DFT results

1. ScSeF [C2/m]: PBEsol0 calculated minimum direct band gap 3.264 eV
2. Nb4S3Se5 [P3m1]: rev-vdW-DF2 volume per atom 21.3 A^3/atom
3. Sn2S3Te [P3m1]: r2SCAN+rVV10 (remark: without LO-TO splitting) maximum zone-center phonon frequency (no LO-TO splitting) 332 cm⁻¹
4. CsRbTlInO4 [P2/m]: r2SCAN+D3(BJ) static dielectric constant κ 13.0
5. ZrSn5O3 [P31m]: DFT-PBEsol volume per atom 22.4 A^3/atom
6. Ba3SiO [Imma]: HISS+SOC electron effective mass m* 0.19 m_0
7. CuLa3SiSe7 [P63]: DFT-PBEsol enthalpy of formation -1.47 eV per atom
8. indium gallium arsenide (InGa5As6) [Pmm2]: DFT-PBEsol (remark: without LO-TO splitting) maximum zone-center phonon frequency (no LO-TO splitting) 265 cm⁻¹
9. magnesium strontium zinc oxide (MgSrZn2O4) [I-42m]: DD-PBE0 calculated band gap 3.50 eV
10. palladium platinum telluride (PdPtTe2) [Pmmm]: DFT-PBEsol volume per atom 26.3 A^3/atom
11. Sn2PbS2I2 [C2/m]: DFT-HSE06 enthalpy of formation -0.54 eV per atom
12. yttrium scandium indium nitride (YScIn2N4) [P4mm]: DFT-r2SCAN hole effective mass m_h* harmonically averaged over directions 0.748 m_0
13. tantalum hafnium molybdenum phosphide (TaHfMo2P4) [Amm2]: r2SCAN+SOC average DOS within approximately ±0.2 eV of the Fermi level 0.295 states/eV per atom
14. CuScOTe [P4/nmm]: DFT-HSE06 calculated minimum direct band gap 1.952 eV
15. sphalerite-type cadmium(II) selenide, uniaxial strain ε = -1.6% along [111]: DD-r2SCANH calculated band gap 1.49 eV [observed: unstrained CdSe (zincblende, F-43m): band gap = 1.7 eV (300 K)]
16. rhombohedral barium metatitanate, uniaxial strain ε = +0.5% along [11-20]: DFT-r2SCAN min. optical phonon freq. at Γ (imag. as negative) 168.0 cm⁻¹, average lattice thermal conductivity at room temperature 6.806 W/m-K, lattice contribution to the thermal conductivity normal to the c axis at room temperature 6.940 W/m-K, lattice contribution to the c-axis thermal conductivity at room temperature 6.539 W/m-K, average lattice thermal conductivity of the isotopically pure crystal at room temperature 6.834 W/m-K [observed: unstrained BaTiO3 (P4mm): thermal conductivity = 4.8 W/(m K) (250 K), thermal conductivity = 4.2 W/(m K) (single crystal, in the basal plane, 295 K, scanning thermal microscopy), thermal conductivity = 2.6 W/(m K) (single crystal, along c, 295 K, frequency-domain thermoreflectance)]
17. Li2GeSe3 [Imm2]: DFT (LDA) min. optical phonon freq. at Γ (imag. as negative) 33.70 cm⁻¹
18. calcium tellurate (CaTeO4) [P2/c]: DFT-HSE06 v_t (polycrystal) 3.307 km/s, Θ_D (elastic) 465.2 K
19. Al-Ru-Ga compound AlRuGa [Cmcm]: DFT-r2SCAN density 7.928 g/cm^3, mean nearest-neighbor separation 2.586 Å, unit-cell edge length a 4.451 Å, unit-cell parameter b 8.329 Å, lattice parameter c 4.469 Å, average Al-site bond length (14 nearest neighbors) 2.802 Å
20. Ca2RhPt3 [R-3m], +4.5% shear strain between [1-100] and [0001]: MS-B86bl average DOS within approximately ±0.2 eV of the Fermi level 0.422 states/eV per atom, ΔE vs. the undeformed cell 8.082 meV/atom, τ_shear 3.125 GPa
21. SnCdAg2STe3 [Cm], uniaxial strain ε = -2% along [010]: DFT-PBEsol (remark: without LO-TO splitting) maximum zone-center phonon frequency (no LO-TO splitting) 288 cm⁻¹
22. Zr4B2SnGe [P-6m2]: DFT-HSE06 calculated band gap 0.00 eV
23. Ge2SSe [R-3m]: DFT-PBEsol calculated band gap 0.00 eV [observed: Ge2SSe (alloy, Pnma): band gap = 1.28 eV (optical absorption)]
24. ZnHg6S2Se5 [R3m], at the lattice parameters of Cd6ZnS2Se5: DFT-r2SCAN mean nearest-neighbor separation 2.561 Å, average Hg-site bond length (4 nearest neighbors) 2.614 Å
25. radium palladium iodide (RaPdI6) [R-3m]: DFT-PBEsol calculated band gap 0.00 eV
26. MgBi4O8 [P-1]: r2SCAN+D3(BJ)-ATM volume per atom 15.1 A^3/atom
27. sodium tin zirconium sulfide (Na2SnZrS4) [P2/m], at the lattice parameters of Na2SnZrSe4: DFT-HSE06 calculated band gap 0.95 eV
28. BS [Fm-3m]: DFT-HSE06 (remark: doubtful: it includes the strain energy of another functional's geometry) enthalpy of formation 0.91 eV per atom
29. indium aluminum sulfide (In3AlS6) [Cm], under 4 GPa pressure: HSE06+D3 volume per atom 20.7 A^3/atom
30. lithium rhodium selenide (LiRhSe2) [P-3m1]: PET-OMat-S (machine-learned potential) volume per atom 18.3 A^3/atom
31. scheelite-type CaMoO4 [I41/a], +0.5% biaxial strain in the (110) plane: DFT-r2SCAN calculated minimum direct band gap 3.795 eV [observed: unstrained CaMoO4 (I41/a): band gap = 3.87 eV (powder, optical band gap)]
32. gold gallium aluminum oxide (Au2GaAlO4) [P-6m2]: r2SCAN+D4 electron effective mass m* 0.55 m_0